Simulation summary

With r2SCAN+rVV10, we obtain for Cs₂PdBi₂ (Cmcm) an E_f of -0.51 eV per atom.
With DD-r2SCANH with spin-orbit coupling, we obtain for KLi₂AuO₂ (Pnnm) a calculated VBM–CBM gap of 4.24 eV.
With hybrid DFT (HSE06), we obtain for BaSrZrSnO₆ (F-43m) a calculated Eg (direct) of 6.02 eV.
With hybrid DFT (HSE06), we obtain for Cs2FeCl5 (P4/mmm) a Heyd–Scuseria–Ernzerhof (HSE06) energy gap Eg of 2.94 eV.
With r2SCAN+rVV10, we obtain for Ca₃Fe₂O₅Br₂ (I4/mmm) a crystallographic density Dx of 4.22 g/cc, a formation energy ΔEcp relative to the most competing phases of 1 meV per atom and an atomization energy per atom of 5.23 eV per atom.
Calculations on Li₈SnO₆ (octalithium stannate) (R-3) with hybrid DFT (HSE06) yield a calculated Eg (direct) of 5.96 eV.
With r2SCAN linear response, we obtain for V₃O₄ (I4₁md) (transition: Néel) a linear-response Curie–Weiss temperature ΘCW of -97 K and a linear-response magnon bandwidth W of 236 meV.
As measured, K2SiO3 (orthorhombic) has a density of 2.417 g/cm³. Calculations on K₂SiO₃ (potassium metasilicate) (Cmc2₁) with DFT-PBE yield a crystallographic density Dx of 2.46 g/cc, a formation energy ΔEcp relative to the most competing phases of 14 meV per atom and an atomization energy per atom of 4.92 eV per atom.
With DFT (r2SCAN), we obtain for K4Cu2Sb3Te8 (P-3m1) a crystallographic density Dx of 4.94 g/cc, a formation energy ΔEcp relative to the most competing phases of 22 meV per atom, an atomization energy per atom of 2.74 eV per atom and a D(EF) of 0.23 per eV per atom.
With DFT (r2SCAN), we obtain for ZrNbSi (P4/nmm) a crystallographic density Dx of 6.46 g/cc, a formation energy ΔEcp relative to the most competing phases of 13 meV per atom, an atomization energy per atom of 6.39 eV per atom and a D(EF) of 0.41 per eV per atom.
With DFT (r2SCAN), we obtain for Cs₂NaAlF₆ (Fm-3m) a crystallographic density Dx of 4.49 g/cc, a formation energy ΔEcp relative to the most competing phases of 16 meV per atom and an atomization energy per atom of 4.56 eV per atom.
Calculations on RbCoCl₃ (rubidium cobalt trichloride) (P4/mmm) with r2SCAN+rVV10 yield a crystallographic density Dx of 3.64 g/cc, a formation energy ΔEcp relative to the most competing phases of 35 meV per atom and an atomization energy per atom of 3.51 eV per atom.
Calculations on Fe4BP (I422) with DFT (r2SCAN) yield an E_f of -0.16 eV per atom.
With G₀W₀@HSE06, we obtain for Ge₂SeS₃ (C2) (start: HSE06) a minimum direct G0W0 band gap (HSE06 starting point) of 4.15 eV and a minimum direct gap minus fundamental gap (G0W0 on HSE06) of 0.12 eV.
With DD-r2SCANH with spin-orbit coupling, we obtain for CsAsO₃ (Cmc2₁) a smallest vertical gap relative to the band gap Eg, both from DD-r2SCANH of 0.08 eV.
Experimentally, MnF3 (C2/c) has a formation enthalpy of -261 kcal/mol, or -2.83 eV/atom (298.15 K). Calculations on MnF₃ (manganese(III) fluoride) (C2/c) with r2SCAN+rVV10 yield an E_f of -2.86 eV per atom.
Calculations on Fe₂IrTcO₈ (P2) with DFT (r2SCAN) yield an E_f of -1.40 eV per atom.
Calculations on Rb₂Co₃Se₄ (Ibam) with r2SCAN+rVV10 yield a crystallographic density Dx of 4.88 g/cc, a formation energy ΔEcp relative to the most competing phases of -35 meV per atom and an atomization energy per atom of 3.77 eV per atom.
Calculations on Ba₂LuIrO₆ (Fm-3m) with DFT (r2SCAN) yield a volume per atom of 14.2 Å³ per atom.
When KAlO2 (Pbca) is measured, the volume is 14.35 Å³/atom (diffraction). Calculations on KAlO₂ (potassium aluminate) (Cmce) with DFT (r2SCAN) yield a volume per atom of 15.4 Å³ per atom.
Calculations on Sm4Fe3GeO12 (P-1) (transition: Curie) with r2SCAN+U linear response yield a Curie temperature TC in the mean-field approximation (linear-response method) of 554 K, a linear-response Curie–Weiss temperature ΘCW of -494 K, a linear-response magnon bandwidth W of 82 meV and a Dsw (linear response) of 496 meV Å².
Calculations on Cs₂NiCrS₄ (C2) with DFT (r2SCAN) yield a net magnetic moment μ of 0.00 μB per atom.
With DFT-PBE, we obtain for MnRu₄Si₃ (Im-3m) a volume per atom of 12.7 Å³ per atom.
Calculations on Be₃OF₄ (Amm2) with r2SCAN, of the electrons alone, at long wavelengths yield a refr. index of 1.429 and a refractive index anisotropy (Δn) of 0.007.